formula	symmetry	theory	remark	theoretical energy band gap [eV]	expt.
Lu6VSb2	P-62m, no. 189	GGA-PBE	-	0.00	-
NaZrNSe	Pmmn	r²SCAN	-	1.52	-
Bi2HgTiO6	R3, no. 146	HSE06	-	3.41	-
AgP2 (silver diphosphide)	P2_1/c, no. 14	r²SCAN	-	0.82	-
Ti5P3	P6_3/mcm, no. 193	GGA-PBE	-	0.00	-
LaMnFeGe2	Cmme	r²SCAN	-	0.00	-
Na2GeTeO6	P-31c	HSE06	-	4.96	-
TlTaO2I2	P4/mmm, no. 123	r²SCAN+rVV10	-	1.99	-
Cs2SnSe3	C2/m	HSE06	-	2.78	-
Sr2InTaO6	I4/m, no. 87	r²SCAN	-	4.85	Sr2InTaO6 (P21/c): band gap = 3.84 eV (powder, diffuse reflectance)
GaRuO4	P21/c	r²SCAN	-	0.47	-
NaBaAlF6	F-43m, no. 216	HSE06	-	9.64	-
RbHoS2	R-3m, no. 166	HSE06	4f levels left out	3.13	-
Mn5AlGe2B	Cmcm, no. 63	r²SCAN	-	0.00	-
Cs3CuAg2P2	C2/m, no. 12	HSE06	-	1.96	-
TiS2 (titanium disulfide)	P2_1/m, no. 11	GGA-PBE	-	0.39	TiS2 (1T, P-3m1): band gap = 0.17 eV
TlRhF4	C2/c, no. 15	HSE06	-	2.62	-
Rb2PdI5	C2/m, no. 12	HSE06	-	0.30	-
Li2MgGeSe4	I-42m, no. 121	HSEsol	-	2.75	-
LiAs2F7	Cm, no. 8	HSE06	-	6.43	-
MgCoSi	Imma, no. 74	r²SCAN	-	0.00	-
KNaO	C2/m	HSE06	-	3.27	-
Cs5CuO2S	P4/mmm	HSE06	-	2.19	-
double perovskite Ca2LuTaO6	-	r²SCANh	-	5.41	-